DFT results

| crystal | space group | system | method | remark | result | experiment |
|---|---|---|---|---|---|---|
| AlInGa2Sb4 | P-42m | - | WC | doubtful: it includes the strain energy of another functional's geometry | Al3InSb4–InGa3Sb4 mixing energy (P-43m endmembers as reference) 2.910 meV/atom | - |
| Zr2TaTiSi8 | C222 | - | r2SCAN meta-GGA | doubtful: it includes the strain energy of another functional's geometry | ZrTiSi4–ZrTaSi4 mixing energy (F222 endmembers as reference) -5.191 meV/atom | - |
| MgPt2In3 | R3m | - | GGA-PBEsol | - | average DOS within approximately ±0.4 eV of the Fermi level 0.378 states/eV per atom | - |
| MgZnGe2O6 | R3 | - | HSE06@PBE | - | calculated VBM–CBM gap 4.53 eV | - |
| ZrAgGe | I4/mmm | - | MACE-MPA-0 (machine-learned potential) | - | formation energy -0.47 eV per atom | - |
| InGa4P5 | Cm | (010) surface, 3.9 Å film | optB88-vdW | - | electron affinity (EA) 3.91 eV | - |
| zirconium germanate(100) | Cmmm | 6.5 Å thick film | HSE06@PBE | - | VBM depth below vacuum 9.23 eV | - |
| lutetium tantalate(001) | P2/c | 7.9 Å thick film | PBE+rVV10L | - | electron affinity (EA) 3.18 eV | - |
| NbMo(110) | Pm-3m | 6.8 Å thick film | GGA-PBE | - | surface energy σ 2.68 J m-2 | - |
| VCr2O6(001) | P42/mnm | 8.6 Å thick film | GGA-PBEsol | - | work function 4.51 eV | - |
| Ga3Al2P5(11-20) | R3m | 5.8 Å thick film | WC | doubtful: it includes the strain energy of another functional's geometry | surface energy σ 1.00 J m-2 | - |
| BAl3N4 | Cm | - | RPBE+D3 | - | calculated VBM–CBM gap 4.30 eV | - |
| Hf3Zr3C2N4 | Pm | - | r2SCAN meta-GGA | - | average DOS within approximately ±0.4 eV of the Fermi level 0.259 states/eV per atom; Hf3CN2–Zr3CN2 mixing energy (P21/m endmembers as reference) 5.164 meV/atom | - |
| CsRbSnI6 | F-43m | - | PET-MAD-S 1.6 (machine-learned potential) | - | G_Hill 4.20 GPa; VRH-averaged elastic modulus E 11.12 GPa; frequency of the highest optical mode at Γ in the computed cell 158.2 cm-1; VRH Poisson's ratio 0.322 | - |
| HfTiZr2O8 | P-1 | - | GGA-PBEsol | - | formation energy -3.42 eV per atom | - |
| ZrGa3 | - | (100)-oriented film, thickness of about 10 Å, with substitution of the outermost Ga by Cd | GGA-PBE | - | average DOS within approximately ±0.2 eV of the Fermi level 0.647 states/eV per atom | - |
| MoSSe | P-3m1 | - | HSE06@PBE | - | calculated widest gap in the density of states around E_F 1.089 eV; calculated occupied-unoccupied gap 1.089 eV | MoSSe (Janus 1H monolayer, P3m1): optical gap = 1.75 eV (monolayer, 77 K, photoluminescence) |
| Ga3AsSb2 | P3m1 | - | GGA-PBEsol | - | average volume per atom 26.7 Å³/atom | - |
| TaWN2 | Pmm2 | neutral vacant N site (Va_N) (next to 4 Ta and 2 W), calculated in a cell of 32 atoms | r2SCAN+rVV10 | - | average DOS within approximately ±0.4 eV of the Fermi level 0.326 states/eV per atom | - |
| zinc-blende GaBi | F-43m | (110) surface, 9.0 Å film | GGA-PBEsol | - | average nearest-neighbor distance 2.732 angstrom; z_max − z_min of the slab's atomic positions 7.343 angstrom; shortest interatomic distance 2.722 angstrom | - |
| hcp Mn | P63/mmc | - | GGA-PBE | - | cell length a 2.482 angstrom; unit-cell parameter c 4.019 angstrom; density 8.508 g/cm³; average nearest-neighbor distance 2.468 angstrom; shortest interatomic distance 2.468 angstrom | Mn (α, I-43m): density = 7.47 g/cm³ (293 K) |
| SnSiGe2 | P-4m2 | - | PET-MAD-S 1.6 (machine-learned potential) | - | average volume per atom 24.9 Å³/atom | - |
| In3Ga2P4As | R3m | (11-20) surface, 8.2 Å film | GGA-PBE | - | average nearest-neighbor distance 2.451 angstrom; z_max − z_min of the slab's atomic positions 6.865 angstrom; shortest interatomic distance 2.345 angstrom | - |
| Li2GeO3 | Cmc21 | - | rigid-ion Morse (force field) | - | average volume per atom 11.0 Å³/atom | volume = 10.66 Å³/atom (diffraction) |
| YTaBr5Cl3 | P1 | - | PBE+D3(BJ) | - | average volume per atom 31.2 Å³/atom | - |
| β-silicon nitride(0001) | - | 5.9 Å thick film | LAK | - | electron affinity (EA) 3.59 eV | Si3N4 (amorphous): electron affinity = 2 eV |
| TiO2(B) | C2/m | (001) surface, 12.5 Å film | GGA-PBEsol | - | electron affinity (EA) 4.41 eV | TiO2 (phase not stated): electron affinity = 4 eV |
| InAlSb2 | R3m | Ge replacing Sb (Ge_Sb) (next to 3 Al and 1 In), substituted fraction x = 1/14 | PET-MAD-S 1.6 (machine-learned potential) | - | ΔE_sub 0.76 eV | - |
| zinc blende boron nitride(110) | - | 12.8 Å thick film | DFT-LDA | - | electron affinity (EA) 4.60 eV | BN (cubic, F-43m): electron affinity = -0.3 eV |
| HfSiC2(11-20) | R3m | 9.8 Å thick film | GGA-PBE | - | electron affinity (EA) 2.88 eV | - |
| MgCNi3 | Pm-3m | - | optB88-vdW | doubtful | average DOS within approximately ±0.4 eV of the Fermi level 0.659 states/eV per atom | - |
| TiSnSe4 | C2/m | sheet, 1 layer | DFT-LDA | doubtful: it includes the strain energy of another functional's geometry | formation energy -0.61 eV per atom | - |